| Crystal | Space group | System | measured | Functional | Remark | Result |
|---|---|---|---|---|---|---|
| MgCu2-type Al2Ca | - | - | Young's modulus = 85.5 GPa (nanoindentation), C11 = 97 GPa | PBEsol+D3(BJ) | - | density of states within about 0.2 eV of the Fermi level 0.458 states/eV per atom; shear modulus (Hill average) 50.37 GPa; Young's modulus (Hill average) 120.1 GPa; elastic constant C11 130.8 GPa; elastic constant C12 32.01 GPa; elastic constant C44 51.04 GPa |
| Mn2O3 | Cmcm | - | - | PBE | doubtful: it includes the strain energy of another functional's geometry | energy relative to the Ia-3 structure 198.4 meV/atom |
| magnesium oxide | P63mc, No. 186 | - | MgO (magnesia, Fm-3m): band gap = 7.8 eV | HSE06@PBE | - | calculated band gap 5.06 eV |
| Ba2PbP2 | P-4m2 | - | - | MACE-MPA-0 (machine-learned potential) | - | volume 33.9 Å³ per atom |
| hafnium ditelluride | - | isolated sheet | - | WC | - | density of states within about 0.2 eV of the Fermi level 0.300 states/eV per atom |
| BAl5N5P | P3m1, No. 156 | - | - | PBEsol | - | hole mass (harmonic mean over directions) 0.394 m_e |
| wurtzite copper(I) iodide | - | - | volume = 28.51 Å³/atom (diffraction) | PBE+D3(BJ) | - | volume 26.9 Å³ per atom |
| GeSb2Se4 | I-4m2 | - | - | rev-vdW-DF2 | - | formation energy -0.16 eV per atom |
| Al2PAs | Pmn21, No. 31 | - | - | r²SCAN | - | formation energy -0.69 eV per atom |
| iron antimonate | F222, No. 22 | (100)-plane biaxial strain: +2.4%, cell clamped out of plane | - | r²SCAN | - | magnetic moment 0.00 μB per atom |
| ZrMn2O4 | P4322, No. 95 | - | - | PBE+U | - | formation energy -2.80 eV per atom |
| AlGa2P3 | I-4m2, No. 119 | (110)-plane biaxial strain: +2%, cell clamped out of plane | - | HSE06@PBE | - | calculated smallest direct gap 2.513 eV |
| PbAu4SiP2As2 | Amm2, No. 38 | - | - | PET-OMat-S (machine-learned potential) | - | volume 21.5 Å³ per atom |
| IrNa4O4 | I4/m, No. 87 | -1.2% axial strain in the [110] direction | - | LDA | - | magnetic moment 0.28 μB per atom |
| Y4Ga3AlN8 | P3m1 | - | - | PET-OMat-S (machine-learned potential) | without LO-TO splitting | highest zone-center phonon 707 cm⁻¹ |
| L10 CuNi | - | - | - | LDA | - | mean Fermi velocity 2.981 10⁵ m/s |
| In2Ge2O5 | P-3m1, No. 164 | - | - | r²SCAN+rVV10 | - | formation energy -1.17 eV per atom |
| AlFeLa2O6 | P4/mmm, No. 123 | - | - | RPBE | doubtful | largest spin moment on one atom 2.177 μB |
| ZnMg7Ca4 | Amm2, No. 38 | +1% (001) biaxial strain | - | MACE-MPA-0 (machine-learned potential) | - | energy relative to the unstrained cell 1.040 meV/atom; mean in-plane stress, positive in tension 0.602 GPa |
| AlBSb2 | C2/m, No. 12 | - | - | HSE06 | - | calculated band gap 0.00 eV |
| InGaAsSb | P3m1, No. 156 | +0.75% (0001) biaxial strain | - | PET-OMAD-S (machine-learned potential) | - | volume 28.7 Å³ per atom |
| KCdSb | P4/nmm | +1% biaxial strain in the (001) plane | - | WC | - | calculated band gap 0.00 eV |
| CaSrTi2O6 | Amm2 | on the lattice of CaSrZr2O6 | - | PBE | - | calculated band gap 2.57 eV |
| SnSi4C2Ge3 | Cm, No. 8 | - | - | PBEsol | - | density of states within about 0.2 eV of the Fermi level 0.074 states/eV per atom |
| Zr2CTe | P63/mmc | - | - | r²SCAN | - | volume 18.3 Å³ per atom |
| ZrSi5N8 | I-4, No. 82 | +0.8% axial strain in the [100] direction | - | WC | - | calculated smallest direct gap 2.970 eV |
| Ge6Si5C | P3m1, No. 156 | - | - | PBE | - | density of states within about 0.4 eV of the Fermi level 0.076 states/eV per atom |
| GaSc2N3 | P63/mmc, No. 194 | - | - | PBEsol | - | calculated band gap 1.49 eV |
| tetragonal lanthanum oxyfluoride | - | - | - | PBE | - | bulk modulus 105 GPa |
| Rb5AgTe3 | P-62m | at 4 GPa | - | PBEsol | - | hole mass (harmonic mean over directions) 0.850 m_e |
| SnGeO4 | P2/c, No. 13 | -3.6% (100) biaxial strain | - | B3LYP | - | calculated band gap 4.22 eV |
| Ti2ZrBa3S9 | P4mm, No. 99 | - | - | r²SCAN | - | formation energy -1.97 eV per atom |